Computed values

We ran DFT-PBEsol on Zr5Al2C3 (zirconium aluminum carbide) in R-3m, rhombohedral and found that its lowest optical phonon at the zone centre (negative if imaginary) is 61.32 cm⁻¹.

When RbLuF4 (rubidium lutetium fluoride) in R-3m, rhombohedral is calculated with DFT-PBE (remark: doubtful), the lowest optical phonon at the zone centre (negative if imaginary) is 54.87 cm⁻¹.

We ran DFT (LDA) on Ge3C in P-4m2 and found that its lowest optical phonon at the zone centre (negative if imaginary) is 98.63 cm⁻¹.

We ran DFT-PBE on AlGaN2 (aluminum gallium nitride) in P3m1, trigonal and found that its lowest optical phonon at the zone centre (negative if imaginary) is 181.7 cm⁻¹, its mean electronic relative permittivity is 5.171, its long-wavelength refractive index (mean over directions) is 2.274 and its birefringence (extraordinary less ordinary index) is 0.040. In the lab, Al0.5Ga0.5N (alloy, P63mc) shows an electronic permittivity of 4.4 (film, in the basal plane, infrared ellipsometry).

When SiGe in Ama2, orthorhombic (shear strain of +4.5% between the [001] and [010] directions) is calculated with MACE-MPA-0 (machine-learned potential), the lowest optical phonon at the zone centre (negative if imaginary) is 83.09 cm⁻¹.

When In4P2BiSb in Cm, monoclinic is calculated with PET-MAD-S 1.6 (machine-learned potential), the lowest optical phonon at the zone centre (negative if imaginary) is 30.90 cm⁻¹.

We ran DFT-PBE on Mg3ZnO4 (magnesium zinc oxide) in R-3m, rhombohedral (uniaxial strain ∥ [11-20]: -0.5%) and found that its lowest optical phonon at the zone centre (negative if imaginary) is 112.1 cm⁻¹.

We ran vdW-DF2 on a free-standing 2D crystal of tantalum diselenide and found that its lowest optical phonon at the zone centre (negative if imaginary) is 114.8 cm⁻¹.

When MgLaScO4 (magnesium lanthanum scandium oxide) in I4mm, tetragonal is calculated with SevenNet-l3i5 (machine-learned potential), the lowest optical phonon at the zone centre (negative if imaginary) is -215.3 cm⁻¹.

When hcp Re in P63/mmc (+0.8% uniaxial strain along [1-100]) is calculated with PET-OMat-S (machine-learned potential), the lowest optical phonon at the zone centre (negative if imaginary) is 103.9 cm⁻¹.

When gallium arsenide in P63mc, hexagonal (in the unit cell of InAs) is calculated with DFT-PBEsol, the lowest optical phonon at the zone centre (negative if imaginary) is 61.82 cm⁻¹.

We ran DFT-PBE on B2NP in R3m, rhombohedral (biaxially strained by +1% in the (0001) plane) and found that its lowest optical phonon at the zone centre (negative if imaginary) is 295.8 cm⁻¹.

When MoSiC2 in P3m1, trigonal is calculated with PET-MAD-S 1.6 (machine-learned potential), the lowest optical phonon at the zone centre (negative if imaginary) is 76.58 cm⁻¹.

We ran MACE-MPA-0 (machine-learned potential) on spinel hafnium(IV) nitride and found that its lowest optical phonon at the zone centre (negative if imaginary) is 40.90 cm⁻¹.

We ran DFT-PBE on WO3 in Pm-3m (-1% biaxial strain in the (001) plane) and found that its lowest optical phonon at the zone centre (negative if imaginary) is -304.2 cm⁻¹.

We ran MACE-MPA-0 (machine-learned potential) on FeCo4Ni3 in P-4m2 and found that its lowest optical phonon at the zone centre (negative if imaginary) is 146.5 cm⁻¹.